Computed values

Formula; Symmetry; Case; Method; Remark; Result; measured
ordered Cs0.5Rb0.5Te0.5Se0.5; No. 156; -; PET-OMat-S (machine-learned potential); -; "elastic stiffness c44 5.73 GPa; ν (Hill average) 0.291; longitudinal wave velocity of the polycrystalline aggregate 2.207 km/s; polycrystalline shear wave velocity 1.198 km/s; elastic Debye temperature θD 109.5 K"; -
cadmium aluminum hafnium oxide CdAl2HfO6; No. 187; in the unit cell of CdGa2HfO6; GGA-PBEsol; -; "reflectance R at λ = 589 nm 11.10 %; RI at 589 nm 1.972; absorption index k at 589 nm 0.200; RI at 193 nm 1.936; absorption index k at 193 nm 0.791"; -
LaYO3; Imma; -2% biaxial strain in the (100) plane; GGA-PBEsol; doubtful; hole effective mass (harmonic mean over directions) 1.081 m_e; -
lanthanum arsenide La2As; No. 139; -; MACE-MPA-0 (machine-learned potential); -; "elastic stiffness c44 29.30 GPa; ν (Hill average) 0.262; longitudinal wave velocity of the polycrystalline aggregate 3.824 km/s; polycrystalline shear wave velocity 2.171 km/s; elastic Debye temperature θD 234.9 K"; -
pyrochlore-type lanthanum zirconium oxide; -; biaxial ε∥ = +1.2%, (111) plane; r²SCAN; -; V/N 14.6 Å^3/atom; unstrained La2Zr2O7 (Fd-3m): volume = 14.26 Å³/atom (diffraction)
HfMoSe3Te; No. 156; -; r²SCAN+rVV10; -; "elastic stiffness c44 15.36 GPa; ν (Hill average) 0.200"; -
Cu2CdGeTe4; I-4; -; SevenNet-l3i5 (machine-learned potential); -; formation energy from the elements -0.19 eV/atom; -
lead zinc molybdenum oxide Pb2ZnMoO6; No. 87; -; r²SCAN; -; formation energy from the elements -1.72 eV/atom; -